{"formula": "Si5GeN8", "sg": "Pm, no. 6", "case": "under biaxial strain of -2.4% in the (100) plane", "xc": "PBEsol", "volume per atom [Å³ per atom]": 10.5}
{"formula": "Zr2CSn MAX phase", "case": "under biaxial strain of +1.5% in the (0001) plane", "xc": "r2SCAN", "volume per atom [Å³ per atom]": 18.5}
{"formula": "W3MoSe8", "sg": "Pmm2, no. 25", "case": "under biaxial strain of +0.75% in the (010) plane", "xc": "GFN1-xTB (tight binding)", "volume per atom [Å³ per atom]": 19.3}
{"formula": "orthorhombic InS", "sg": "Pnnm, no. 58", "xc": "PBEsol", "volume per atom [Å³ per atom]": 23.1, "lab value": "volume = 23.29 Å³/atom (diffraction)"}
{"formula": "SnSi5Ge6", "sg": "C2, no. 5", "case": "under biaxial strain of +1% in the (010) plane", "xc": "PBEsol", "volume per atom [Å³ per atom]": 22.6}
{"formula": "In5Sn", "sg": "R32, no. 155", "xc": "PBEsol", "volume per atom [Å³ per atom]": 25.8}
{"formula": "Ca2TiNbO6", "sg": "P4/mmm, no. 123", "xc": "PBEsol", "volume per atom [Å³ per atom]": 12.0}
{"formula": "CsKAgBiBr6", "sg": "F-43m, no. 216", "case": "under biaxial strain of +0.75% in the (110) plane", "xc": "PBEsol", "volume per atom [Å³ per atom]": 34.9}
{"formula": "wurtzite GaAs", "sg": "P63mc", "case": "-0.75% biaxial strain in the (0001) plane", "xc": "PET-OMAD-S (machine-learned potential)", "volume per atom [Å³ per atom]": 22.4, "lab value": "unstrained GaAs (F-43m): volume = 22.59 Å³/atom (diffraction)"}
{"formula": "CuAu-ordered GaAlN2", "sg": "P-4m2, no. 115", "case": "-3% uniaxial strain parallel to [001]", "xc": "revPBE+D3(BJ)", "volume per atom [Å³ per atom]": 10.7}
{"formula": "MgZn3S2Se2", "sg": "P3m1, no. 156", "case": "-0.75% uniaxial strain parallel to [0001]", "xc": "MACE-MPA-0 (machine-learned potential)", "volume per atom [Å³ per atom]": 22.7}
{"formula": "Pd2SeTe", "sg": "P-6m2, no. 187", "xc": "PET-OMAD-S (machine-learned potential)", "volume per atom [Å³ per atom]": 19.5}
{"formula": "K6Ni2O5", "sg": "C2/m, no. 12", "xc": "PBE+U", "volume per atom [Å³ per atom]": 20.0}
{"formula": "GaInN2", "sg": "P3m1", "xc": "PBEsol", "volume per atom [Å³ per atom]": 13.4}
{"formula": "MoSiC2", "sg": "P-4m2", "xc": "PBEsol", "volume per atom [Å³ per atom]": 11.6}
{"formula": "La4Mn3FeSi4", "sg": "Pmm2, no. 25", "xc": "PET-OMat-S (machine-learned potential)", "volume per atom [Å³ per atom]": 20.8}
{"formula": "ErNbO4", "sg": "I-4m2, no. 119", "case": "under biaxial strain of -2% in the (001) plane", "xc": "SevenNet-l3i5 (machine-learned potential)", "volume per atom [Å³ per atom]": 14.7}
{"formula": "tetragonal PbTiO3", "sg": "P4mm, no. 99", "case": "under biaxial strain of -1.5% in the (001) plane", "xc": "SCAN", "remark": "doubtful: the cell isn't fully relaxed", "volume per atom [Å³ per atom]": 12.9, "lab value": "unstrained PbTiO3 (P4mm): volume = 12.67 Å³/atom (158 K, diffraction)"}
{"formula": "MnFeCoNi5", "sg": "Pmm2", "case": "+0.5% biaxial strain in the (001) plane", "xc": "PBEsol", "volume per atom [Å³ per atom]": 10.7}
{"formula": "InAlN2", "sg": "Cm, no. 8", "case": "+2.4% uniaxial strain parallel to [010]", "xc": "PET-OMAD-S+D3(BJ) (machine-learned potential)", "volume per atom [Å³ per atom]": 12.7}
{"formula": "alpha-Mg3Bi2", "sg": "P-3m1", "xc": "PBE", "volume per atom [Å³ per atom]": 28.6}
{"formula": "SnSi3Se8", "sg": "P-4, no. 81", "xc": "LDA", "volume per atom [Å³ per atom]": 25.3}
{"formula": "Ag3Zn3Pb2", "sg": "Pmm2, no. 25", "xc": "PET-OMat-S (machine-learned potential)", "volume per atom [Å³ per atom]": 20.9}
{"formula": "Cd3MgZn2O6", "sg": "P31m, no. 157", "case": "+1% uniaxial strain parallel to [11-20]", "xc": "MACE-MPA-0 (machine-learned potential)", "volume per atom [Å³ per atom]": 14.6}